Simulation summary

We ran r²SCAN on Y3Pd5 [P-62m, no. 189] and found that its interband ε2 (3 eV) is 13 and its interband ε2 (5 eV) is 6.6.
When La2Ni3Si [Fmmm, no. 69] is calculated with r²SCAN, the plasma frequency is 2.14 eV, the rms Fermi velocity is 2.48 ×10⁵ m/s, the resistivity times mean free path is 28.8 ×10⁻¹⁶ Ω m², the lowest plasma frequency is 2.10 eV, the highest plasma frequency is 2.21 eV and the resistivity times mean free path along best axis is 26.1 ×10⁻¹⁶ Ω m².
When Fe3GeTe2 [P6_3/mmc, no. 194] is calculated with r2SCAN+rVV10, the reflectance (450 nm) is 40 %, the reflectance (550 nm) is 52 %, the reflectance (633 nm) is 49 % and the reflectance (650 nm) is 50 %.
When antiperovskite Nd3SnN [Pm-3m, no. 221] is calculated with r2SCAN+rVV10, the mean Bader basin volume (Nd) is 22.1 Å³, the mean Bader basin volume (Sn) is 42.6 Å³ and the mean Bader basin volume (N) is 14.6 Å³.
We ran r2SCAN+rVV10 on Ba8CuN2 [C2/m, no. 12] and found that its states at the Fermi level per eV per atom of its element (Ba 5d) is 0.58, its states at the Fermi level per eV per atom of its element (Cu 3d) is 0.015 and its states at the Fermi level per eV per atom of its element (N 2p) is 0.14.
We ran r²SCAN on MnRh4Al3 [Pmmm] and found that its nearest neighbours (Rh–Al) is 2.54 Å and its nearest neighbours (Mn–Rh) is 2.59 Å.
When Na3LiU3S8 [R-3m, no. 166] is calculated with r²SCAN, the hole mass (in the ab plane) is 4.0 m_e.
We ran r2SCAN+rVV10 on C18H12CuN6S4 [P-1, no. 2] and found that its electron density of states mass is 7.8 m_e, its effective density of conduction states at 300 K is 5.5e+20 per cm³, its distance to the next conduction band of its spin is 0.58 eV, its distance to the conduction bottom of the other spin is 0.62 eV, its hole mass is 9.5 m_e and its hole density of states mass is 5.1 m_e.
We ran r2SCAN+U on Mn3Fe2Ti(PO4)6 [P1] and found that its mean electron mass is 1.40 m_e.
When GeS (Pnma) is measured, the volume is 20.48 Å³/atom (diffraction). When GeS [P6_3mc, no. 186] is calculated with r2SCAN+rVV10, the volume is 23.5 Å³/atom.
We ran HSE on Rb2WS4 [Pnma, no. 62] and found that its calculated least direct gap is 2.76 eV, its calculated band gap with spin-orbit coupling is 2.76 eV and its calculated least direct gap with spin-orbit coupling is 2.76 eV.
We ran r2SCAN+U on BaCo3V2O8(OH)2 [R-3m] and found that its field gradient Vzz (H) is 2.98 ×10²¹ V/m², its field gradient's asymmetry (H) is 0.00, its quadrupole coupling size (H) is 0.206 MHz and its highest NQR line (H) is 0.154 MHz.